1. AuCuSnBi (space group P3m1): PET-MAD-S 1.6 (machine-learned potential) V/N 22.1 A^3/atom
2. trigonal Si3C2Ge (space group P3m1): LDA V/N 13.4 A^3/atom
3. tetragonal TiO2 (space group P4_2/nmc): LDA V/N 9.3 A^3/atom; vs experimental value: TiO2 (P42/mnm): volume 10.40 Å³/atom (diffraction)
4. monoclinic Ta4WTiC6 (space group C2/m), +2.4% biaxial strain in the (100) plane: vdW-DF-cx V/N 11.1 A^3/atom
5. rhombohedral Fe3PbSn (space group R-3m): SevenNet-l3i5 (machine-learned potential) V/N 17.0 A^3/atom
6. gamma′-Cu3Al: GGA-PBE V/N 12.5 A^3/atom
7. monoclinic Nb3V3S8 (space group Pm): GGA-PBEsol V/N 17.4 A^3/atom
8. orthorhombic Pb2SbVO6 (space group Amm2): GGA-PBE V/N 19.4 A^3/atom